Simulation summary

Q: What does DFT-PBEsol give for As$_{2}$Ga$_{3}$In$_{3}$N$_{4}$ (space group Cm) (under biaxial strain of +3% in the (001) plane)?
A: The volume is 17.4 Å³/atom.

Q: What does PET-OMat-S (machine-learned potential) give for WMoO$_{6}$ (tungsten molybdenum oxide) (space group Amm2)?
A: The volume is 14.4 Å³/atom.

Task: estimate the GFN1-xTB (tight binding) result for MoS$_{3}$SeTi (space group P3m1) (under uniaxial strain of -0.5% in the [11-20] direction) (remark: doubtful: it relaxed to a cell whose proportions differ from the given one's by over 8%).
Answer: volume 18.1 Å³/atom

Q: What does rigid-ion Morse (force field) give for hexagonal germania?
A: The volume is 16.6 Å³/atom.
When GeO2 (P3121) is measured, the volume is 13.54 Å³/atom (298 K, diffraction).